Computed values

Crystal, Space group, Case, Theory, Result, experiment
Be4CsP3, No. 123, -, DFT-PBEsol, electron band mass 0.35 mₑ, -
Bi6La3SbAs2, No. 12, -, r²SCAN+SOC, average DOS within approximately ±0.4 eV of the Fermi level 0.587 states/eV per atom, -
BeLiAs, No. 186, -, PET-OMAD-S (machine-learned potential), mean atomic volume 13.2 Å^3/atom, BeLiAs (P4/nmm): volume 14.57 Å³/atom (diffraction)
Pd2Rb3KH4, No. 38, [010] axis strained uniaxially by -2.4%, MACE-MPA-0 (machine-learned potential), "total energy per atom referenced to zero strain 1.440 meV/atom; uniaxial stress (+ tensile, − compressive) -0.871 GPa", -